Simulation summary

Q: What does r2SCAN meta-GGA give for copper magnesium nickel oxide (CuMg3Ni3O8) (space group P-1, triclinic)?
A: The atomic volume is 9.6 Å^3/atom.

Task: estimate the r2SCAN meta-GGA result for potassium lithium selenide (KLiSe) (space group P4/nmm, tetragonal).
Answer: atomic volume 24.4 Å^3/atom
Experiment gives it a volume of 24.62 Å³/atom (diffraction).

Q: What does r2SCAN meta-GGA give for RbMoO3 (space group Pm-3m)?
A: The atomic volume is 12.5 Å^3/atom.

Q: What does r2SCAN+rVV10 give for cesium silver selenide (CsAgSe) (space group Pnma, orthorhombic)?
A: The atomic volume is 40.9 Å^3/atom.

Task: estimate the r2SCAN+U result for cesium beryllium vanadium fluoride (Cs2BeVF6) (space group Pmc2_1, orthorhombic).
Answer: atomic volume 18.9 Å^3/atom

Task: estimate the r2SCAN meta-GGA result for barium calcium zirconium oxide (Ba2CaZr2O7) (space group Cmc2_1, orthorhombic).
Answer: atomic volume 15.3 Å^3/atom

Task: estimate the r2SCAN+U result for lanthanum manganese gallium oxide (La2MnGaO6) (space group P2_1/c, monoclinic).
Answer: atomic volume 12.1 Å^3/atom

Task: estimate the r2SCAN+rVV10 result for SrCrC3I4 (space group C2/m).
Answer: atomic volume 28.1 Å^3/atom

Q: What does r2SCAN+rVV10 give for rubidium tin iodide (Rb5Sn2I3) (space group C2, monoclinic)?
A: The atomic volume is 48.3 Å^3/atom.

Q: What does r2SCAN meta-GGA give for cerium palladium arsenide (CePd2As2) (space group I4/mmm, tetragonal)?
A: The atomic volume is 19.3 Å^3/atom.

Q: What does DFT (PBE) give for MoNi3 intermetallic (space group Pmmn, orthorhombic)?
A: The atomic volume is 11.9 Å^3/atom.
In experiments on it, the volume is 11.90 Å³/atom (diffraction).

Q: What does r2SCAN+U+rVV10 give for cesium chromium tribromide (space group C2/c, monoclinic)?
A: The atomic volume is 31.5 Å^3/atom.
As measured, CsCrBr3 (P63mc) has a volume of 32.44 Å³/atom (diffraction).

Task: estimate the r2SCAN meta-GGA result for GeReO4 (space group P2/c).
Answer: atomic volume 9.9 Å^3/atom

Task: estimate the r2SCAN meta-GGA result for strontium platinum phosphide (SrPtP) (space group P-6m2, hexagonal).
Answer: atomic volume 22.0 Å^3/atom

Q: What does r2SCAN+rVV10 give for Y2MgNi2 (space group P4/mbm)?
A: The atomic volume is 20.0 Å^3/atom.

Q: What does r2SCAN+U give for manganese iron oxide (Mn2FeO6) (space group P1, triclinic)?
A: The atomic volume is 9.9 Å^3/atom.

Task: estimate the r2SCAN meta-GGA result for VO2F (space group Cmcm).
Answer: atomic volume 12.5 Å^3/atom

Task: estimate the r2SCAN meta-GGA result for CeMnAsO (space group P4/nmm, tetragonal).
Answer: atomic volume 18.5 Å^3/atom

Q: What does r2SCAN meta-GGA give for SrCa(BH4)3F (space group C2221)?
A: The atomic volume is 10.1 Å^3/atom.

Task: estimate the DFT (PBE) result for ordered Mg0.8Cd0.2S (space group C2/m, monoclinic).
Answer: atomic volume 18.5 Å^3/atom

Q: What does DFT (PBE) give for barium samarium tungsten oxide (Ba2SmWO6) (space group Fm-3m, cubic)?
A: The atomic volume is 15.7 Å^3/atom.

Task: estimate the r2SCAN+rVV10 result for CsTlSn2Te6 (space group P1).
Answer: atomic volume 39.5 Å^3/atom

Task: estimate the r2SCAN meta-GGA result for chalcopyrite AgFeSe2.
Answer: atomic volume 24.0 Å^3/atom

Q: What does r2SCAN meta-GGA give for V5C3H2 (space group C2/m, monoclinic)?
A: The atomic volume is 8.6 Å^3/atom.

Q: What does r2SCAN+U give for lithium silver chromium fluoride (LiAgCrF6) (space group C2/c, monoclinic)?
A: The atomic volume is 11.9 Å^3/atom.

Task: estimate the r2SCAN meta-GGA result for cesium mercury hafnium oxide (Cs2HgHfO4) (space group P4/mmm, tetragonal).
Answer: atomic volume 18.9 Å^3/atom

Task: estimate the r2SCAN+rVV10 result for yttrium hydroxide (space group R3c, rhombohedral).
Answer: atomic volume 10.5 Å^3/atom
In experiments on Y(OH)3 (P63/m), the volume is 8.59 Å³/atom (diffraction).

Task: estimate the r2SCAN meta-GGA result for titanium iron silicide (Ti2FeSi2) (space group P4/mbm, tetragonal).
Answer: atomic volume 14.0 Å^3/atom

Task: estimate the r2SCAN meta-GGA result for strontium nickel hydride (Sr2NiH5) (space group I4mm, tetragonal).
Answer: atomic volume 12.9 Å^3/atom

Task: estimate the r2SCAN+U+rVV10 result for MnSbF8 (space group P-1, triclinic).
Answer: atomic volume 14.0 Å^3/atom

Q: What does r2SCAN meta-GGA give for CsAgTe2 (space group I4/mmm)?
A: The atomic volume is 36.3 Å^3/atom.

Task: estimate the r2SCAN meta-GGA result for neptunium pentafluoride (space group I4/m, tetragonal).
Answer: atomic volume 15.9 Å^3/atom